First-principles data

Sr4BiO6 in R-3c, No. 167 was studied in DFT (r2SCAN), where its bulk elastic modulus equals 82 GPa.

Within DFT (r2SCAN), Y3AgGa2 in P4/mmm, No. 123 is found to have a shortest Y–Ga distance of 3.07 Å and a shortest Y–Ag distance of 3.13 Å.

Ca2RuAgN in P4/mmm, No. 123 was studied in DFT (r2SCAN), where its free-carrier plasma energy without interband screening equals 4.77 eV, its lowest unscreened intraband plasma energy over electric-field directions equals 2.78 eV, its lowest plasmon frequency equals 8.09 eV, its localised surface plasmon Q factor (−ε_1/ε_2) for 633 nm light equals 0.45, its solar-weighted absorptance of an optically thick sample equals 36 % and its VLT (10 nm film) equals 38 %.

Within DFT (r2SCAN), VNi12Sn3 in P4/mmm is found to have a plasma frequency of 1.98 eV, a √⟨v_F²⟩ of 2.65 ×10⁵ m/s, a resistivity–mean free path product (ρλ) of 34.6 ×10⁻¹⁶ Ω m², an ω_p,min of 1.40 eV, a highest plasma frequency ω_p in any direction of 2.21 eV and an electrical resistivity times electron mean free path (ρ·λ) for transport along the best axis of 27.5 ×10⁻¹⁶ Ω m².

Rb4InI5 in I4, No. 79 was studied in r2SCAN+rVV10 shifted to the HSE06 gap, where its index of refraction at 589 nm for light polarized perpendicular to the c-axis equals 1.91 and its refractive index along the c axis at 589 nm equals 1.97.

Rb3Re2OBr10 in I4/mmm was studied in r2SCAN+rVV10, where its in-plane (ab) hole effective mass equals 13 mₑ and its hole effective mass along the c axis equals 6.8 mₑ.

Within DFT (r2SCAN), Am2CmN3 in P-3m1, No. 164 is found to have a total magnetic moment of 19 μB per formula unit, a net magnetization of 2.35 T and a spin polarisation P(E_F) of 100 %.

Ba6Sb2PCl3 in C2/m, No. 12 was studied in r2SCAN+rVV10, where its average net Bader charge per Ba atom equals 1.37 e, its average net Bader charge per Sb atom equals -1.83 e, its average net Bader charge per P atom equals -1.90 e and its average net Bader charge per Cl atom equals -0.89 e.

Within DFT (r2SCAN), VMo2S4 in C2/c, No. 15 is found to have a ΔE_hull of 8 meV atom⁻¹, an E_coh of 4.96 eV per atom and a mass density of 5.31 g cm⁻³.

Within r2SCAN+rVV10, Sr4GaBi4 in P4_2/nmc, No. 137 is found to have a mean Bader basin volume V_Bader of Sr of 22.0 Å^3, a mean Bader basin volume V_Bader of Ga of 20.1 Å^3 and a mean Bader basin volume V_Bader of Bi of 54.4 Å^3.

Within DFT (r2SCAN), Ac2PtZn3 in Pmm2, No. 25 is found to have an interband imaginary permittivity ε″ at 0.5 eV of 101, an interband imaginary permittivity ε″ at 0.75 eV of 80, an interband imaginary permittivity ε″ at 1 eV of 54, an interband imaginary permittivity ε″ at 1.25 eV of 37, an interband imaginary permittivity ε″ at 1.5 eV of 21 and an interband imaginary permittivity ε″ at 2 eV of 11.

Within DFT (r2SCAN), ScInF6 in R-3, No. 148 is found to have a Sc 3d orbital occupancy per atom of 1.0, a band center ε_3d − E_VBM of occupied Sc states of -1.70 eV, an In 5s orbital occupancy per atom of 0.4, a band center ε_5s − E_VBM of occupied In states of -3.90 eV, an In 5p orbital occupancy per atom of 0.5 and a band center ε_5p − E_VBM of occupied In states of -2.23 eV.

Mg6Ag2Zn in P-3m1, No. 164 was studied in DFT (r2SCAN), where its second-order elastic constant C11 equals 107 GPa, its second-order elastic constant C12 equals 41.2 GPa, its second-order elastic constant C13 equals 16.7 GPa, its second-order elastic constant C33 equals 126 GPa, its second-order elastic constant C44 equals 19.3 GPa and its second-order elastic constant C14 equals -16.7 GPa.

Within DFT (r2SCAN), La3Ag2Sn in Cmmm is found to have a 5d-projected local density of states at the Fermi level per eV per lanthanum atom of 1.17, a 4f-projected local density of states at the Fermi level per eV per lanthanum atom of 0.10, a 4d-projected local density of states at the Fermi level per eV per silver atom of 0.071, a 5s-projected local density of states at the Fermi level per eV per tin atom of 0.015 and a 5p-projected local density of states at the Fermi level per eV per tin atom of 0.29.

Within hybrid DFT (HSE06), Cu2HgO4 in I41/a is found to have a calculated direct gap E_g^dir of 1.61 eV, a calculated E_g^SOC of 1.58 eV and a calculated smallest direct gap including spin–orbit coupling (SOC) of 1.58 eV.

L12 FePt3 in Pm-3m, No. 221 was studied in DFT (r2SCAN), where its mean Bader basin volume V_Bader of Fe equals 9.5 Å^3 and its mean Bader basin volume V_Bader of Pt equals 16.4 Å^3.

Within r2SCAN+rVV10, AgGa(IO3)4 in P-1, No. 2 is found to have a V/N of 14.1 Å³/atom. When it is measured, the volume is 14.57 Å³/atom (298 K, diffraction).

CoPtGeAs in P3m1, No. 156 was studied in hybrid DFT (HSE06), where its largest magnitude of the magnetisation integrated over one Co-centred atomic sphere equals 1.53 Bohr magnetons.

CaMgPt2Ga4 in Amm2, No. 38 was studied in DFT (r2SCAN), where its bandwidth of hyperbolic dispersion equals 0.00 eV and its average interband contribution to Im(ε) in the 800–2500 nm range equals 35.

Within r2SCAN+rVV10, C13H20BrNO2 in P-1, No. 2 is found to have an effective electron mass at 15° to the [110] direction of 4.0 mₑ and an effective electron mass at 11° to the [1−10] direction of 5.8 mₑ.

LaYCu2O2Te2 in P4mm, No. 99 was studied in hybrid DFT (HSE06), where its calculated band gap equals 2.02 eV.

BaGeAs2 in C2/c, No. 15 was studied in r2SCAN+rVV10, where its CBM effective mass equals 0.42 mₑ.

Ni2Rh4Sn2B in I4/mmm, No. 139 was studied in DFT (r2SCAN), where its magnitude of the Ni spin magnetic moment with spin-orbit coupling equals 0.33 Bohr magnetons and its spin contribution to the total magnetic moment with SOC equals 0.95 μB per formula unit.

Within r2SCAN+rVV10, ordered AgInTe1.5S0.5 in C2, No. 5 is found to have a principal EFG component V_zz at the Ag site of -4.36 ×10²¹ V/m², an asymmetry parameter of the electric field gradient at Ag of 0.55, a principal EFG component V_zz at the In site of -1.19 ×10²¹ V/m², an asymmetry parameter of the electric field gradient at In of 0.78, a magnitude of C_Q(In) of 22.2 MHz and a highest NQR transition frequency for In of 3.52 MHz.

Pd4AlSb in Pnma, No. 62 was studied in DFT (r2SCAN), where its magnitude of C_Q(Sb) equals 158 MHz and its highest NQR transition frequency for Sb equals 45.7 MHz.

Within DFT (r2SCAN), Pd4Au5Bi in C2/m is found to have a CIELAB lightness of 82, a CIELAB a* of 1, a yellowness (b*) of 5 and a chroma (C*_ab) of 5.

BaCaPb in Pnma, No. 62 was studied in r2SCAN shifted to the HSE06 gap, where its calculated absorption onset energy minus bandgap equals 0.07 eV, its absorption threshold for vertical transitions at α = 10 μm⁻¹ equals 1.33 eV, its coefficient of direct absorption for 589 nm light equals 48 per μm and its ideal solar conversion efficiency of a 0.5 micron thick PV cell without phonon-assisted absorption equals 18.4 %.

La2CoCu3 in Pmm2, No. 25 was studied in DFT (r2SCAN), where its second-order elastic constant C44 equals 2.2 GPa, its second-order elastic constant C55 equals 17.5 GPa and its second-order elastic constant C66 equals 17.0 GPa.

Sr3Lu4O9 in R32 was studied in DFT (r2SCAN), where its second-order elastic constant C11 equals 220 GPa, its second-order elastic constant C12 equals 101 GPa, its second-order elastic constant C13 equals 61.7 GPa, its second-order elastic constant C33 equals 243 GPa, its second-order elastic constant C44 equals 43.4 GPa and its second-order elastic constant C14 equals -3.3 GPa.

Li2UHf2S6 in C2/m, No. 12 was studied in hybrid DFT (HSE06), where its calculated band gap equals 0.00 eV.

Within r2SCAN+rVV10, CsCdScSe3 in P2_1/m, No. 11 is found to have a formation energy from the elements of -1.47 eV per atom.

C9H8ClCoN3O3 in Cc, No. 9 was studied in r2SCAN+rVV10, where its N 2p orbital occupancy per atom equals 3.2, its band center ε_2p − E_VBM of occupied N states equals -5.83 eV, its H 1s orbital occupancy per atom equals 0.5, its band center ε_1s − E_VBM of occupied H states equals -7.35 eV, its Cl 3p orbital occupancy per atom equals 5.7 and its band center ε_3p − E_VBM of occupied Cl states equals -2.51 eV.